{"compound": "Pb4GdTe5", "space_group": "C2/m", "method": "r²SCAN+rVV10", "volume per atom [Å3/atom]": 34}
{"compound": "ZnNi3O4", "space_group": "R-3m", "method": "r²SCAN", "volume per atom [Å3/atom]": 9}
{"compound": "LaMoO3", "space_group": "Pnma", "method": "r²SCAN+U", "volume per atom [Å3/atom]": 13}
{"compound": "CaBi3O4Te2", "space_group": "Cmcm", "method": "r²SCAN", "volume per atom [Å3/atom]": 21}
{"compound": "Zr2Mn", "space_group": "I4/mcm", "method": "PBE", "volume per atom [Å3/atom]": 19}
{"compound": "boric oxide (B2O3)", "space_group": "R3", "method": "r²SCAN", "volume per atom [Å3/atom]": 21, "measured": "B2O3 (P3121): volume 9.05 Å³/atom (diffraction)"}
{"compound": "LaTa3O6", "space_group": "Immm", "method": "r²SCAN", "volume per atom [Å3/atom]": 13}
{"compound": "Fe5O3Br9", "space_group": "Cm", "method": "r²SCAN+U+rVV10", "volume per atom [Å3/atom]": 28}
{"compound": "Cu2GaAlS4", "space_group": "P-42c", "method": "r²SCAN", "volume per atom [Å3/atom]": 18}
{"compound": "Ru3Sn3As4", "space_group": "Im-3m", "method": "r²SCAN", "volume per atom [Å3/atom]": 18}
{"compound": "EuO2H", "space_group": "R-3m", "method": "PBE", "volume per atom [Å3/atom]": 13}
{"compound": "CoPtO3", "space_group": "R-3", "method": "r²SCAN+U", "volume per atom [Å3/atom]": 11}
{"compound": "BaCrSe3", "space_group": "P-1", "method": "r²SCAN+rVV10", "volume per atom [Å3/atom]": 27}
{"compound": "RuBe2", "space_group": "P-62m", "method": "r²SCAN", "volume per atom [Å3/atom]": 11}
{"compound": "KSrCoH6", "space_group": "P63mc", "method": "PBE", "volume per atom [Å3/atom]": 12}
{"compound": "CsNiI3", "space_group": "P63/mmc", "method": "r²SCAN+rVV10", "volume per atom [Å3/atom]": 36}
{"compound": "RbScSe2", "space_group": "P63/mmc", "method": "r²SCAN+rVV10", "volume per atom [Å3/atom]": 27}
{"compound": "ZnTa2O6", "space_group": "P21/c", "system": "no spin", "method": "r²SCAN", "volume per atom [Å3/atom]": 11, "measured": "ZnTa2O6 (Pbcn): volume 11.32 Å³/atom (diffraction)"}
{"compound": "cubic cadmium(II) selenide", "space_group": "F-43m", "method": "r²SCAN", "volume per atom [Å3/atom]": 29, "measured": "CdSe (P63mc): volume 28.05 Å³/atom (diffraction)"}
{"compound": "lithium manganese borate (LiMnBO3)", "space_group": "P-6", "method": "PBEsol", "volume per atom [Å3/atom]": 10, "measured": "volume 10.11 Å³/atom (diffraction)"}
{"compound": "Li3ScCuGa3", "space_group": "R3m", "method": "r²SCAN", "volume per atom [Å3/atom]": 15}
{"compound": "CsSnCl5", "space_group": "P-1", "method": "r²SCAN+rVV10", "volume per atom [Å3/atom]": 29}
{"compound": "UNi2", "space_group": "Fd-3m", "method": "r²SCAN", "volume per atom [Å3/atom]": 14, "measured": "UNi2 (P63/mmc): volume 14.69 Å³/atom (diffraction)"}
{"compound": "LiAgO2", "space_group": "C2/m", "method": "r²SCAN", "volume per atom [Å3/atom]": 11}
{"compound": "Be4BO4N", "space_group": "R3m", "method": "PBE", "volume per atom [Å3/atom]": 7}
{"compound": "CsAl2F7", "space_group": "P4/mmm", "method": "r²SCAN", "volume per atom [Å3/atom]": 14}
{"compound": "BaCuScTe2S", "space_group": "Cmcm", "method": "r²SCAN", "volume per atom [Å3/atom]": 26}
{"compound": "Rb4Sn", "space_group": "Im-3m", "method": "r²SCAN", "volume per atom [Å3/atom]": 70}
{"compound": "Ni5Pt4Al7", "space_group": "P-43m", "method": "PBE", "volume per atom [Å3/atom]": 13}
{"compound": "Sc2CuAl3", "space_group": "R-3m", "method": "r²SCAN", "volume per atom [Å3/atom]": 17}
{"compound": "Gd2LuFeO6", "space_group": "P21/c", "method": "r²SCAN", "volume per atom [Å3/atom]": 13}
{"compound": "RbSrBi", "space_group": "P4/nmm", "method": "HSE06", "volume per atom [Å3/atom]": 49}